DFT results

## Sc6Al2NO (Fm-3m)
HSEsol results
calculated band gap: 0.0 eV

## trigonal PtZrHfSe6 (P3m1), +1% biaxial strain parallel to (0001)
r2SCAN+SOC results
calculated band gap: 0.2 eV

## TiSi3C4 (P-4m2), at 4 GPa
r2SCAN results
calculated band gap: 1.3 eV

## CsCdCl3 (P63/mmc), on the lattice of FrCdCl3
r2SCAN results
calculated band gap: 4.4 eV
expt.: CsCdCl3 (hexagonal perovskite, P63/mmc): optical gap = 5.13 eV (nanostructure, diffuse reflectance UV-vis)